Simulation summary

| crystal | space group | case | observed | method | volume [Å³ per atom] |
|---|---|---|---|---|---|
| In5AlN6 | R3 | - | - | GFN1-xTB (tight binding) | 17 |
| tetragonal ZrHf2CN2 | I4/mmm, tetragonal | -2.4% isotropic strain within the (001) plane | - | PET-MAD-S 1.6 (machine-learned potential) | 12 |
| tetragonal NbBiBa2O6 | P4/mmm, tetragonal | P = 4 GPa | - | PET-MAD-S 1.6 (machine-learned potential) | 15 |
| rutile titanium dioxide | P42/mnm, tetragonal | +3% isotropic strain within the (110) plane | unstrained TiO2 (P42/mnm): volume = 10.38 Å³/atom (diffraction) | GFN1-xTB (tight binding) | 10 |
| monoclinic InSe | C2/m | - | - | PBE+D3 | 27 |
| Ge2S3Te | Ima2 | - | - | DFT (PBE) | 22 |
| cubic tellurium | Pm-3m, cubic | initial space group: Pm-3m | Te (P3121): volume = 34.00 Å³/atom (diffraction) | rev-vdW-DF2 | 32 |
| trigonal GaIn3N4 | P3m1, trigonal | - | - | CHGNet 0.3.0 (machine-learned potential) | 15 |
| trigonal Ga2YN3 | P-3m1, trigonal | - | - | r2SCAN meta-GGA | 11 |
| In2GaAlO6 | R3 | at 7.5 GPa | - | MACE-MPA-0+D3(BJ) (machine-learned potential) | 10 |
| PdNi2 | P63/mmc | - | - | PET-OMat-S (machine-learned potential) | 13 |
| trigonal AlGa3P4 | P3m1, trigonal | - | - | DFT (PBEsol) | 20 |
| tetragonal AlGaN2 | P-4m2, tetragonal | - | - | DFT (PBEsol) | 11 |
| cubic CsPbCl3 | Pm-3m | - | volume = 35.22 Å³/atom (diffraction) | SCAN | 36 |
| hexagonal CuCo | P-6m2, hexagonal | -0.8% isotropic strain within the (10-10) plane | - | CHGNet 0.3.0 (machine-learned potential) | 11 |
| WZ gallium arsenide | - | +2% isotropic strain within the (10-10) plane | unstrained GaAs (F-43m): volume = 22.59 Å³/atom (diffraction) | DFT (PBE) | 25 |
| cubic AlCuRu | F-43m, cubic | - | - | r2SCAN meta-GGA | 15 |
| Ruddlesden-Popper Sr2ZrO4 | I4/mmm | - | - | DFT (PBEsol) | 15 |
| CaIrO3-type CoNaF3 | - | - | CoNaF3 (Pnma): volume = 11.83 Å³/atom (293 K, diffraction) | MACE-MPA-0 (machine-learned potential) | 12 |
| tetragonal Ti2ZrPb3O9 | P4/mmm, tetragonal | - | - | r2SCAN meta-GGA | 13 |
| tetragonal tungsten trioxide | P-421m, tetragonal | +1.2% isotropic strain within the (001) plane | unstrained WO3 (P21/c): volume = 13.24 Å³/atom (diffraction) | r2SCAN meta-GGA | 14 |
| tetragonal Zr2LaNaO6 | P4/mmm, tetragonal | P = 4 GPa | - | DFT (PBE) | 14 |
| orthorhombic Zn2SSe | Pmn21, orthorhombic | +1.6% isotropic strain within the (010) plane | - | Stillinger-Weber (force field) | 22 |
| rhombohedral AlGa2InO6 | R3, rhombohedral | - | - | MACE-MPA-0 (machine-learned potential) | 10 |